Computed values

r2SCAN with independent particles and HSE06's gap, where absorption reaches 1 per μm gives Pb4La2O7 (P-1) (remark: by direct transitions alone, 0.09 eV above the indirect gap) a threshold energy hν for an absorption coefficient of 1 per micron of 3.50 eV.
Boltzmann equation in the hybrid HSE06 gives scheelite-type hafnium germanate a κ$_C$/(κ$_P$ + κ$_C$) at 300 K (phonon BTE, HSE06) of 3.01 %, a lattice thermal conductivity anisotropy ratio κ$_{max}$/κ$_{min}$ at 300 K (BTE, HSE06) of 1.43, a min. principal κ$_L$ (300 K, BTE, HSE06) of 9.59 W m-1 K-1, an average phonon linewidth-to-frequency ratio at 300 K from the Boltzmann transport equation with HSE06 of 1.09 % and a Tr(κ$_{ph}$)/3 at 300 K at the HSE06 level of 12.4 W m-1 K-1.
r2SCAN+rVV10 predicts that MgBe$_2$Te$_3$ (#9) has a volume per atom of 25.7 Å³/atom.
DFT (r2SCAN) gives MoB$_3$As$_5$ (#156) a net spin moment of 0.00 μB per atom.
DFT (r2SCAN) predicts that ZrSn$_2$O$_6$ (#136) (temperature: 300) has a κ$_L$ along c at 300 K (r2SCAN-BTE) of 29.55 W m-1 K-1.
DFT (r2SCAN) predicts that Fe$_3$Rh (#225) has a mass density of 8.93 g/cc, a cohesive energy of 4.99 eV per atom and a density of states at the Fermi level of 0.284 per eV per atom.
r2SCAN+rVV10 gives Tl$_4$Ca$_3$O$_9$ (#12) a mass density of 8.14 g/cc, a decomposition energy (negative if stable) of 7 meV/atom and a cohesive energy of 4.38 eV per atom.
In the lab, AgGaO2 (β, cristobalite type) shows a band gap of 2.18 eV. hybrid DFT (HSE06) gives 2H-AgGaO2 (P63/mmc) a calculated VBM–CBM gap of 2.09 eV.
r2SCAN+rVV10 gives CuAuSiSe3 (Cc) a mass density of 6.67 g/cc, a decomposition energy (negative if stable) of 64 meV/atom and a cohesive energy of 3.75 eV per atom.
DFT (r2SCAN) gives Y$_4$ScRu$_3$ (#123) a highest Γ-point phonon frequency without LO–TO splitting of 217 1/cm and a lowest optic-mode frequency ω$_{opt}$,min of -39 1/cm.
DFT (r2SCAN) predicts that the (22-5) surface of Ni3Rh8 (C2/m) has a vacuum work function of 4.48 eV.
HSE06+D3 predicts that AgGaSi2P4 (I-42m) has a volume per atom of 18.9 Å³/atom.
DFT (r2SCAN) gives CaY3Sc4Te8 (R-3m) a color coordinate difference a* − b* of 49.
In experiments on Y2O3 (Ia-3), the thermal conductivity is 12.8 W/(m K) (295 K). hybrid DFT (HSE06) gives C-type yttrium oxide (temperature: 300) a κ$_L$ along c at 300 K (HSE06, phonon BTE) of 12.95 W m-1 K-1.
r2SCAN+rVV10 gives Sr2GeMoO6 (P4/mmm) a mass density of 6.17 g/cc, a decomposition energy (negative if stable) of 65 meV/atom, a cohesive energy of 5.71 eV per atom and a density of states at the Fermi level of 0.23 per eV per atom.
DFT (r2SCAN) gives Sc$_7$Ti$_4$N$_{12}$ (#2) an E$_{form}$ of -2.00 eV per atom.